Task: estimate the GGA-PBE result for the (11-20) surface of Ga2Al3Sb4As (R3m) (6.5 Å film).
Answer: surface energy 0.5 J/m2

Task: estimate the PET-OMat-S (machine-learned potential) result for CuNiCo(112̄0) (P3m1) (6.3 Å film).
Answer: surface energy 2.2 J/m2

Task: estimate the r²SCAN result for neutral V_O (site 2 of 3) in ZnMg₅O₆ (P31m) (36-atom cell).
Answer: calculated widest gap near the Fermi level 2.274 eV and calculated gap between filled and empty levels 2.274 eV

Task: estimate the GGA-PBE result for Bi_Si (site 1 of 2) in NbTaSi₂C₄ (P3m1) (1 in 8).
Answer: density of states within about 0.4 eV of the Fermi level 0.356 states/eV per atom

Task: estimate the AM05 result for P_Te in TeS₃ (Im3̄m) (1 in 8).
Answer: density of states within about 0.4 eV of the Fermi level 0.552 states/eV per atom

Q: What does DFT-LDA give for a 2D sheet of FeScCl₆ (R3) (1 layer)?
A: The cleavage energy is 0.2 J/m2.

Q: What does r²SCAN give for neutral Oᵢ in CoBa₂O₄ (Pnma) (28-atom cell) (remark: not the ground state)?
A: The largest shift of a host atom is 0.679 Å.

Q: What does GGA-PBE give for the (11-20) surface of HfSn (R-3m) (6.4 Å film)?
A: The density of states within about 0.2 eV of the Fermi level is 1.202 states/eV per atom.

Q: What does WC give for SrCsBr₃(001) (Pnma) (8.1 Å film)?
A: The calculated smallest direct gap is 4.563 eV.

Q: What does GGA-PBEsol give for P_Se (3-fold site) in Bi₂Sb₂Se₃Te₃ (P1̄) (1 in 9)?
A: The substitution energy is 1.2 eV.

Task: estimate the GGA-PBEsol result for Bi₃Ba₂(010) (Immm) (7.8 Å film).
Answer: work function 3.9 eV

Q: What does DFT-LDA give for neutral Al_Mo in Cr3Si-type AlMo₃ (32-atom cell, Mo-rich) (remark: doubtful: it includes the strain energy of another functional's geometry)?
A: The formation energy is 2.0 eV.

Task: estimate the GGA-PBEsol result for SiGe₂N₄ (P2₁/m) (remark: doubtful).
Answer: formation energy -0.5 eV/atom

Q: What does PBE0 give for epsilon-FeSi (P2₁3)?
A: The calculated widest gap near the Fermi level is 2.041 eV and the calculated gap between filled and empty levels is 2.041 eV.
Measurements on it find a band gap of 0.05 eV (B20 (ε)).

Q: What does PBE0@PBE give for cubic ZnS(110) (7.6 Å film)?
A: The calculated smallest direct gap is 4.417 eV.
Measurements on bulk ZnS (sphalerite, F-43m) find a band gap of 3.6 eV (at Γ).

Q: What does GGA-PBEsol give for ordered Sn₀.₂₅Si₀.₂₅Ge₀.₅(112̄0) (P3m1) (8.2 Å film, hydrogen-capped)?
A: The distance between the film's outermost nuclei other than H is 6.414 Å and the shortest distance between two atoms other than H is 2.402 Å.

Task: estimate the DFT-LDA result for Zn2SO (P4/mmm).
Answer: volume 13 Å³/atom

Q: What does GGA-PBE give for Cu2GeSe3 (Cm)?
A: The density of states within about 0.4 eV of the Fermi level is 0.227 states/eV per atom.

Q: What does r²SCAN give for B19 IrW?
A: The lattice constant a is 4.460 Å, the lattice constant b is 2.774 Å, the lattice constant c is 4.834 Å, the density is 20.88 g/cm³, the mean distance to the nearest neighbour is 2.725 Å and the shortest distance between two atoms is 2.725 Å.
Experimentally, IrW (Pmma) has a = 4.452, b = 2.76, c = 4.811 Å (on the paper's own axes).

Task: estimate the Stillinger-Weber (force field) result for ZnHgCdS₃(112̄0) (P3m1) (8.2 Å film).
Answer: surface energy 0.9 J/m2

Task: estimate the PBE0 result for Sb_As (next to 4 Al) in Al₄GaInAs₆ (P2) (1 in 12).
Answer: calculated widest gap near the Fermi level 2.535 eV and calculated gap between filled and empty levels 2.535 eV

Task: estimate the GGA-PBEsol result for the (010) surface of In3Sn (Cm) (11.0 Å film) (remark: doubtful).
Answer: density of states within about 0.2 eV of the Fermi level 0.247 states/eV per atom

Task: estimate the PBE+D3(BJ) result for Br_Se in SbSeI (Pnma) (1 in 8).
Answer: calculated widest gap near the Fermi level 1.171 eV and calculated gap between filled and empty levels 0.000 eV
Measurements on undoped SbSeI (Pnma) find a band gap of 1.7 eV.

Task: estimate the r2SCAN+rVV10 result for a 2D sheet of PtS₂ (P3̄m1) (2 layers).
Answer: ionization potential 5.8 eV